{"formula": "Na2CrO4", "sg": "R-3", "case": "-0.5% biaxial strain in the (0001) plane", "xc": "r²SCAN", "lattice parameter along the a axis [Å]": 14.71, "unit-cell parameter c [Å]": 9.962, "ρ_calc [g cm⁻³]": 2.593, "mean distance to the closest neighbouring atom [Å]": 1.824, "minimum distance from O to its nearest neighbors [Å]": 1.636, "largest O–ligand distance in the first coordination shell [Å]": 1.650, "lab value": "unstrained Na2CrO4 (Cmcm): density = 2.7 g/cm³"}
{"formula": "Bi3SbSe2Te4", "sg": "Pm", "case": "+2% biaxial strain in the (010) plane, other dimensions held", "xc": "evGW0@r²SCAN", "computed minimum direct band gap [eV]": 0.714}
{"formula": "IrCu11", "sg": "C2/m", "xc": "r²SCAN", "N(E) within ~0.4 eV of E_F [states/eV per atom]": 0.369, "G_H [GPa]": 58.10, "VRH Young's modulus [GPa]": 157.1, "ν_VRH": 0.352, "polycrystalline longitudinal elastic wave velocity v_l [km/s]": 4.916, "isotropic aggregate V_S [km/s]": 2.352}
{"formula": "In2Al3PAs4", "sg": "Imm2", "xc": "GGA-PBEsol", "bulk modulus [GPa]": 68}
{"formula": "Ca3Sc2HfO9", "sg": "P-3m1", "xc": "r²SCAN", "cell volume per atom [Å3/atom]": 13.6}
{"formula": "Ag2MgSnS4", "sg": "I-42m", "xc": "GGA-PBEsol", "cell volume per atom [Å3/atom]": 23.3}
{"formula": "CrPtF6", "sg": "P-31c", "xc": "r²SCAN", "cell volume per atom [Å3/atom]": 12.1}
{"formula": "CdCr2GeO6", "sg": "R3", "case": "on the lattice of CdCr2SnO6", "xc": "SevenNet-0 (machine-learned potential)", "G_H [GPa]": 56.66, "VRH Young's modulus [GPa]": 147.6, "C11 [GPa]": 223.1, "C12 [GPa]": 107.9, "C13 [GPa]": 69.25, "C33 [GPa]": 191.5}
{"formula": "Ge3SiC4", "sg": "P-6m2", "case": "+2% uniaxial strain along [11-20], other dimensions held", "xc": "GFN1-xTB (tight binding)", "remark": "doubtful: it relaxed to a cell whose proportions differ from the given one's by over 8%", "hole effective mass (harmonic mean over directions) [m_e]": 2.596, "elastic strain energy [meV atom⁻¹]": 8.280, "uniaxial stress σ (positive in tension) [GPa]": 7.058}
{"formula": "MgPbSnTe3", "sg": "P3m1", "case": "+3% uniaxial strain along [0001], other dimensions held", "xc": "HSE", "mean distance to the closest neighbouring atom [Å]": 3.113, "minimum distance from Pb to its nearest neighbors [Å]": 3.213, "largest Pb–ligand distance in the first coordination shell [Å]": 3.345}
{"formula": "BaPAs", "sg": "P21/m", "xc": "PET-MAD-S 1.6 (machine-learned potential)", "bulk modulus [GPa]": 42}
{"formula": "Li3BiO4", "sg": "I4/mmm", "xc": "GGA-PBEsol", "hole effective mass (harmonic mean over directions) [m_e]": 1.322}
{"formula": "PbSnS2", "sg": "Amm2", "case": "+2% biaxial strain in the (001) plane, other dimensions held", "xc": "HISS", "hole effective mass (harmonic mean over directions) [m_e]": 0.238}
{"formula": "C4H8N3O4As", "sg": "P1", "case": "at 1 GPa", "xc": "DSH", "computed minimum direct band gap [eV]": 6.402}
{"formula": "C10Br22", "sg": "P-1", "xc": "HSE06+D3(BJ)", "remark": "doubtful: the cells may differ in a second way, such as a distortion that only some of them made, so their differences needn't come from the stated change; without LO-TO splitting", "ω_max(Γ) [cm⁻¹]": 1608}
{"formula": "Au9AlSn2", "sg": "P4/mmm", "xc": "MACE-MPA-0 (machine-learned potential)", "heat of formation [eV per atom]": -0.08}
{"formula": "SrAlBi2", "sg": "P4/mmm", "xc": "r²SCAN+SOC", "cell volume per atom [Å3/atom]": 29.9}
{"formula": "C16H15", "sg": "P-1", "case": "at 2 GPa", "xc": "r²SCAN+D3(BJ)", "largest C–ligand distance in the first coordination shell [Å]": 1.496, "volumetric strain [%]": -11.20}
{"formula": "MnSe", "sg": "P63/mmc", "case": "spins 90° spiral", "xc": "r²SCAN", "remark": "doubtful: it relaxed to a cell whose proportions differ from the given one's by over 8%", "highest spin moment of any atom [μ_B]": 4.435, "energy difference ΔE with respect to the FM-initialised solution [meV per Mn atom]": -96.23}
{"formula": "BaLa2O4", "sg": "Cmcm", "case": "+1.5% uniaxial strain along [100]", "xc": "GGA-PBEsol", "remark": "doubtful", "hole effective mass (harmonic mean over directions) [m_e]": 1.724}
{"formula": "CuCd2ScTe4", "sg": "I-42m", "case": "on the lattice of CuCd2GaTe4", "xc": "GGA-PBEsol", "bulk modulus [GPa]": 57}
{"formula": "C4H8N10O8", "sg": "P-1", "case": "at 3 GPa", "xc": "PET-OMat-S+D3(BJ) (machine-learned potential)", "cell volume per atom [Å3/atom]": 8.7, "lab value": "C4H8N10O8 (P-1) at ambient pressure: volume = 9.79 Å³/atom (296 K, diffraction)"}
{"formula": "Ru3Pt2PdNi6", "sg": "Pmm2", "xc": "N12", "N(E) within ~0.4 eV of E_F [states/eV per atom]": 1.691}
{"formula": "K2TaSBr5", "sg": "I4mm", "xc": "r²SCAN", "cell volume per atom [Å3/atom]": 31.4}